Computed values

formula & symmetry & case & functional & remark & result & experimental value \\
\hline
ordered In0.5Ga0.5S & P6_3mc & Si on the Ga site, 12.5% Si doping, +1.5% biaxial strain in the (0001) plane & LDA & doubtful & net magnetic moment of the simulation cell (spin only) 0.251 Bohr magnetons; largest local spin magnetic moment μ_spin 0.019 Bohr magnetons & - \\
Lu8Te & P-62m & La on the Lu site (13-fold site), 1 out of 24 & r2SCAN & - & DOS within ~0.4 eV of E_F 0.937 states/eV per atom & - \\
ordered Si0.5Ge0.5 & P3m1 & B on the Si site (site 5 of 6), dopant: B, 16.7% & PBEsol & - & unit-cell parameter a 3.844 Å; cell parameter along the c axis 18.84 Å; mean dopant-site bond length (CN = 4) 2.197 Å; relative change in volume per atom -6.336 % & - \\
Hf3P2SeS2 & Amm2 & - & PBE & doubtful: the cell and its end members may not have kept one structure & mixing enthalpy with respect to P-62m Hf3P2S3 and P-62m Hf3P2Se3 0.216 meV atom⁻¹ & - \\
Ru2Al3(001) surface & I4/mmm & 7.1 Å thick film & BLYP & - & workfunction 2.7 eV & - \\
Ge & - & - & LDA & - & average volume per atom 23 A^3/atom & volume 22.64 Å³/atom (298 K, diffraction) \\
PbSiGe2 & Pmn21 & (100) surface, 8.4 Å film & r2SCAN & - & electron affinity 4.5 eV & - \\
GeSi5N8 & Pm & neutral Si vacancy (site 2 of 5), 28-atom cell, from the pure elements & PBE & - & energy of formation 11.2 eV & - \\
IrPtGe2(100) surface & Pmn2_1 & 3.7 Å thick film & LDA & - & DOS within ~0.4 eV of E_F 0.655 states/eV per atom & - \\
ZrSiO4(100) surface & I-4m2 & 3.7 Å thick film & PBE & - & surface energy σ 0.6 J/m² & - \\
Bi3SbSeTe5 & P1 & - & PBE+D3(BJ) & - & unit-cell parameter a 4.316 Å; unit-cell parameter b 7.467 Å; cell parameter along the c axis 10.39 Å & - \\
cubic SrF2 & Fm-3m & (111) surface, 16.9 Å film & PET-MAD-S 1.6+D3(BJ) (machine-learned potential) & - & surface energy σ 0.6 J/m² & surface energy 0.42 J/m² (single crystal, (111) face, cleavage) \\